DFT results

As measured, unstrained FeSi (cubic FeSi (B20), P213) has a smallest direct gap of 0.07 eV (single crystal, 7 K, spectroscopic ellipsometry). At the GW (G₀W₀@PBE) level, ε-iron monosilicide (+2% (111) biaxial strain, out-of-plane dimension fixed) (remark: doubtful: the step to a band edge, which was taken from another method's bands, may not hold here) shows a computed minimum direct band gap of 0.295 eV.

At the HSE06@PBE level, InGa2N3 (P3m1) shows a computed minimum direct band gap of 1.694 eV.

At the PBE0@PBE level, Sn2Ge2SeS2Te (Pm) (-1.6% axial strain in the [001] direction) (remark: doubtful: the k-points may have missed a band edge, or a crossing of bands) shows a computed minimum direct band gap of 1.582 eV.

According to DFT-HSE06, CuGaAsBr (I212121) (strained +2.25% in shear between [100] and [010]) has a computed minimum direct band gap of 1.131 eV.

Experimentally, SrTe (Fm-3m) has a smallest direct gap of 3.6 eV (optical spectroscopy). According to GW (G₀W₀@LDA), rock-salt SrTe (Fm-3m) has a computed minimum direct band gap of 3.679 eV.

At the GW (G₀W₀@LDA) level, WSeTe (P63mc) (remark: doubtful) shows a computed minimum direct band gap of 1.496 eV.

As measured, unstrained HfO2 (monoclinic, P21/c) has a smallest direct gap of 5.61 eV (powder, 300 K, diffuse reflectance). According to DFT-PBE, tetragonal hafnia (+1.6% isotropic strain within the (001) plane) has a computed minimum direct band gap of 4.368 eV.

At the DFT-r2SCAN level, La3YO6 (P3m1) shows a computed minimum direct band gap of 4.422 eV.

According to DFT-r2SCAN, ordered Cd0.125Zn0.875Te (R3m) (+2% isotropic strain within the (0001) plane) has a computed minimum direct band gap of 1.290 eV.

In experiments on unstrained SiC (cubic, F-43m), the smallest direct gap is 6.0 eV (300 K). At the DFT-PBEsol level, 3C-silicon carbide (F-43m) (+3% isotropic strain within the (001) plane) shows a computed minimum direct band gap of 4.343 eV.

According to DFT-PBEsol, BaHg2Si2S7 (Pc) (on the lattice of BaHg2Si2Se7) has a computed minimum direct band gap of 1.772 eV.

At the HSE06@PBE level, cubic cesium lead fluoride (Pm-3m) shows a computed minimum direct band gap of 3.654 eV.

According to DFT (LDA), ordered Mg0.5Zn0.5F2 (I41/amd) (same cell size and shape as CdZnF4) has a computed minimum direct band gap of 3.394 eV.

At the vdW-DF level, LiCaN (Pnma) (+2% isotropic strain within the (001) plane) shows a computed minimum direct band gap of 1.449 eV.

In the lab, InP (P63mc) shows a band gap of 1.42 eV (nanostructure, 300 K, photoluminescence). At the HSE06@PBE level, wurtzite InP (P63mc) (+1.6% uniaxial strain along [1-100]) shows a computed minimum direct band gap of 1.336 eV.

According to revPBE, BaPbZr2O6 (P4/mmm) (-4.5% axial strain in the [110] direction) has a computed minimum direct band gap of 3.184 eV.

According to DFT-HSE06, SnMgO2 (Imma) has a computed minimum direct band gap of 2.906 eV.

According to DFT-PBE, PbSrTi2O6 (Fm-3m) has a computed minimum direct band gap of 1.978 eV.

At the DFT-PBE level, Cs3ZnCl5 (I4/mcm) (+3% uniaxial strain along [110]) shows a computed minimum direct band gap of 4.456 eV.

At the DFT-PBEsol level, InGa4AlN6 (Cm) (+1% axial strain in the [100] direction) shows a computed minimum direct band gap of 1.706 eV.

In experiments on unstrained Ba2ScTaO6 (Fm-3m), the band gap is 4.66 eV (powder, diffuse reflectance). At the DFT-HSE06 level, Ba2ScTaO6 (Fm-3m) (same cell size and shape as Ba2YTaO6) shows a computed minimum direct band gap of 4.494 eV.

At the PBEsol+D3(BJ) level, MgCd2Se3 (Imm2) shows a computed minimum direct band gap of 1.090 eV.

According to GW (G₀W₀@PBE), SiC7 (P-43m) (-1% isotropic strain within the (001) plane) has a computed minimum direct band gap of 3.866 eV.

According to DFT-PBE, Sn2GeSiO8 (Pm) has a computed minimum direct band gap of 1.562 eV.

At the GW (G₀W₀@PBE) level, YAl2N3 (P3m1) shows a computed minimum direct band gap of 3.589 eV.

In experiments on Cd0.25Zn0.75O (alloy, P63mc), the band gap is 2.46 eV (film, near-band-edge luminescence). At the DFT-PBEsol level, ordered Cd0.25Zn0.75O (Amm2) shows a computed minimum direct band gap of 0.154 eV.

According to DFT-HSE06, In4GaAlAs6 (P3m1) (+0.8% isotropic strain within the (0001) plane) has a computed minimum direct band gap of 0.724 eV.

At the HSE06@PBE level, MoSeTe (P63mc) shows a computed minimum direct band gap of 1.672 eV.

According to PBE0@PBE, TlGaSeTe (C2) (strained +2.25% in shear between [100] and [010]) has a computed minimum direct band gap of 1.613 eV.

According to r2SCAN+rVV10, K2TaNbO6 (R3m) (at 4 GPa) has a computed minimum direct band gap of 2.433 eV.

At the HSE06@PBE level, LuAP (C2/m) shows a computed minimum direct band gap of 6.243 eV.

According to DFT-PBE, KLaTi2O6 (I-42m) (+1% axial strain in the [001] direction) has a computed minimum direct band gap of 2.050 eV.